With GGA-PBEsol, we obtain for Al_Sn in ilmenite-type MgSnO₃ (12.5% Al) a net μ_spin per cell of 1 μB and a largest atomic spin magnetic moment of 0.126 μB.
Calculations on Mg₂SnSiO₆ (Cc, no. 9) with rigid-ion Morse (force field) yield a volume of 11 A^3/atom.
Calculations on neutral Al_Ga (6-fold site) in indium gallium aluminum oxide InGa₂AlO₆ (Cm, no. 8) (30-atom cell) with GGA-PBEsol yield an avg. 1NN radial relaxation around the defect (+ outward, − inward) of -0.059 angstrom and a greatest distance moved by any host atom of 0.087 angstrom.
With LDA, we obtain for the (110) surface plane of zinc blende GaP (F4̄3m, no. 216) (15.4 Å film) (remark: doubtful: it includes the strain energy of another functional's geometry) a γ_surf of 1.0 J/m². Experiment gives the (110) surface of GaP (F-43m) a surface energy of 1.9 J/m² (zinc-blende, (110) face).
With PBE+D3(BJ), we obtain for a nanosheet of alpha-SnO (P4/nmm, no. 129) (4 layers) an electron affinity χ of 4.0 eV. Experimentally, SnO (P4/nmm) has an electron affinity of 3.8 eV (printed film about 4 nm thick, UPS).
With PBE+D3(BJ), we obtain for a nanosheet of Ga₂TeSe (P3̄m1, no. 164) (2 layers) an average electron effective mass of 0.13 mₑ.
With GGA-PBEsol, we obtain for neutral V_Sb (site 1 of 2) in In₃AsSb₂ (P3m1, no. 156) (24-atom cell) an avg. 1NN radial relaxation around the defect (+ outward, − inward) of -0.245 angstrom and a greatest distance moved by any host atom of 0.452 angstrom.
With vdW-DF-cx, we obtain for the (100) surface plane of Pb₂SnSe₂Te (Imm2, no. 44) (8.7 Å film) a calculated direct gap Eg,dir of 0.540 eV.
With GGA-PBEsol, we obtain for the nickel indium antimonide Ni₂InSb (Pmn2₁, no. 31) a heat of formation of -0.2 eV/atom.
With GLLB-SC, we obtain for BiAsSb₂S₆ (Cm, no. 8) a hole effective mass (harmonic mean over directions) of 1.093 mₑ.
Calculations on the (110) surface of NiCu (C2/m) (7.1 Å film) with r²SCAN yield a net magnetic moment μ of 0.3 Bohr magnetons per atom.
Calculations on Pb substituting for Al (site 2 of 5) in YAl5N6 (P3m1) (1 in 15) with HSE (remark: doubtful) yield a calculated width of the largest electronic gap close to EF of 1.041 eV.
Calculations on RhCoAl2 (P4/mmm) with GGA-PBE yield a density of electronic states g(E) within roughly 0.4 eV on either side of the Fermi level of 0.387 states/eV per atom.
With HSE, we obtain for a sheet of SbTaS4 an electron affinity χ of 5.5 eV.
With HSE03, we obtain for a nanosheet of Mo₄TeSeS₆ a calculated electronic band gap of 1.8 eV.
With GGA-PBE, we obtain for Zn₅Se₂Te₃ (R3m, no. 160) an average electron effective mass of 0.09 mₑ.
With GGA-PBE, we obtain for the (112̄0) surface plane of alpha-Ti (4.3 Å film) a density of electronic states g(E) within roughly 0.2 eV on either side of the Fermi level of 1.850 states/eV per atom.
Calculations on Hf₅CP₂N₂ (Cm, no. 8) with GGA-PBE yield a volume of 14 A^3/atom.
With GGA-PBE, we obtain for neutral Nᵢ in indium aluminum nitride In₅AlN₆ (P3m1, no. 156) (36-atom cell) (remark: doubtful: the moment doesn't fit the electron count, so bands are partly filled on this k-mesh) a calculated E_gap (HOMO-LUMO) of 0.000 eV.
Calculations on Sc_Zr in monoclinic ZrO₂ (P2₁/c, no. 14) (1 in 8) with GGA-PBE yield a calculated width of the largest electronic gap close to EF of 3.736 eV and a calculated E_gap (HOMO-LUMO) of 0.000 eV. Experiment gives undoped ZrO2 (P21/c) a band gap of 5.5 eV.
Calculations on cubic CaF₂ with HSE06@PBE yield a calculated width of the largest electronic gap close to EF of 9.831 eV and a calculated E_gap (HOMO-LUMO) of 9.831 eV. In the lab, it shows a band gap of 12.1 eV.
With GGA-PBEsol, we obtain for neutral V_In (site 2 of 4) in In₂GaAsSb₂ (Pm, no. 6) (24-atom cell, from the pure elements) (remark: doubtful: it includes the strain energy of another functional's geometry) an energy of formation of 2.6 eV.
With PBE+D3(BJ), we obtain for Te_Br in CsCl-type CsBr (1 in 16) (remark: doubtful: it includes the strain energy of another functional's geometry) a substitution energy E_sub of 3.5 eV.
Calculations on Sc_Ca (next to 1 Bi, 8 Ca and 4 In) in Ca-In-Bi compound Ca₄InBi (P4mm, no. 99) (1 in 16) with PET-MAD-S 1.6 (machine-learned potential) yield a substitution energy E_sub of 1.0 eV.